DFT results

Within WC, SnC (space group R3m, no. 160) is found to have a calculated smallest direct gap of 0.998 eV.

Within HSE06, Ga₂Si₂O₇ (space group C2/m, no. 12) (under uniaxial strain of -3.6% in the [001] direction) is found to have a calculated smallest direct gap of 5.636 eV.

Within HSE06, PbMg2Zn2SeTe4 (space group Cm) is found to have a calculated smallest direct gap of 2.080 eV.

GeSe₂ (space group I4̄2d, no. 122) (pressure: 8 GPa) was studied in MN12-L, where its calculated smallest direct gap equals 1.601 eV. Experiment gives GeSe2 (P21/c) at ambient pressure a band gap of 2.5 eV (crystalline).

C₆H₆AlIO₂ (space group P1̄, no. 2) was studied in r2SCANh, where its calculated smallest direct gap equals 4.120 eV.

WOBr4 (space group I4) was studied in B3PW91, where its calculated smallest direct gap equals 2.139 eV.

CsLaSn2O6 (space group P4/mmm) (-1% uniaxial strain along [001]) was studied in r2SCAN+rVV10, where its calculated smallest direct gap equals 2.090 eV.

Within DD-r2SCANH, C₆H₉N₅Pd (space group P1̄, no. 2) is found to have a calculated smallest direct gap of 6.589 eV.

HfSiC₂ (space group P6₃mc, no. 186) was studied in PBEsol, where its calculated smallest direct gap equals 1.046 eV.

Within r2SCAN, Ba₂MgS₂Br₂ (space group I4/mmm, no. 139) (biaxial ε∥ = +2.4%, (001) plane) is found to have a calculated smallest direct gap of 3.416 eV.

Within HSE06, Ba₂Si₃O₈ (space group P2₁, no. 4) is found to have a calculated smallest direct gap of 6.284 eV.

Within HSE06, ZnPbO₃ (space group R32, no. 155) is found to have a calculated smallest direct gap of 1.320 eV.

Within PBEsol+D3(BJ), chalcopyrite CuAlS₂ (biaxial ε∥ = +2%, (110) plane) is found to have a calculated smallest direct gap of 1.506 eV. In the lab, unstrained CuAlS2 (I-42d) shows a band gap of 3.6 eV (direct).

Y₃FeInS₇ (space group P6₃, no. 173) was studied in HSE06, where its calculated smallest direct gap equals 3.140 eV.

Zn₃S₂Se (space group P6₃mc, no. 186) (pressure: 6 GPa) was studied in GW (G0W0@r2SCAN), where its calculated smallest direct gap equals 3.346 eV.

KSbF₆ (space group Fm3̄m, no. 225) (+1.5% axial strain along [001] at fixed cross-section) was studied in HSE06@PBE, where its calculated smallest direct gap equals 7.811 eV.

Ga5Sb2AsSe3 (space group Pmm2) was studied in HSE06, where its calculated smallest direct gap equals 1.068 eV.

Within HSE06+D3(BJ), SeOI₂ (space group P2₁/c, no. 14) (pressure: 1 GPa) is found to have a calculated smallest direct gap of 1.887 eV and a hole mass (harmonic mean over directions) of 1.006 m_e.

anatase TiO₂ (+3.38% [001]/[100] shear strain) was studied in HSE06, where its calculated smallest direct gap equals 4.026 eV, its hole mass (harmonic mean over directions) equals 1.424 m_e, its energy relative to the unstrained cell equals 2.125 meV/atom and its shear stress equals 1.827 GPa. When unstrained TiO2 (anatase, I41/amd) is measured, the smallest direct gap is 3.98 eV (experiment quoted from earlier work) and the hole mass is 0.8 m_e (298 K).

hexagonal Y₂O₃ (space group P3̄m1, no. 164) (under uniaxial strain of -3% in the [112̄0] direction) was studied in B3PW91, where its calculated smallest direct gap equals 6.363 eV. Measurements on unstrained Y2O3 (cubic, Ia-3) find a band gap of 5.6 eV.

K3NaAu2As2 (space group Pm) was studied in B3LYP, where its calculated smallest direct gap equals 1.920 eV.

InScB₂N₄ (space group P3m1, no. 156) was studied in HSE03, where its calculated smallest direct gap equals 2.192 eV and its median energy of the optical transitions equals 7.584 eV.

Within HSE06+D3, C₁₇Fe₅NiO₁₆ (space group P1̄, no. 2) is found to have a calculated smallest direct gap of 2.541 eV.

K₂TaSBr₅ (space group I4mm, no. 107) was studied in CAM-B3LYP, where its calculated smallest direct gap equals 5.705 eV.